DFT results

Q: What does MACE-MPA-0 (machine-learned potential) give for EuSnN2 [P3m1] (biaxially strained by -2% in the (10-10) plane)?
A: The E(ε) − E(0) is 1.487 meV atom⁻¹ and the mean biaxial stress (tension positive) is -0.719 GPa.

Task: estimate the DFT-PBEsol result for Ni3Cu4 [C2/m] (uniaxially strained by +1.5% along [010], zero transverse strain).
Answer: magnetic moment per atom 0.03 μB/atom

Task: estimate the DFT (r2SCAN) result for stannic oxide (SnO2) [Fd-3m].
Answer: average volume per atom 28.8 Å^3/atom
In the lab, SnO2 (P42/mnm) shows a volume of 11.92 Å³/atom (diffraction).

Task: estimate the DFT-PBE result for MgAgP [Pnma] (biaxially strained by -1.5% in the (001) plane) (remark: without LO-TO splitting).
Answer: maximum zone-center phonon frequency (no LO-TO splitting) 301 cm⁻¹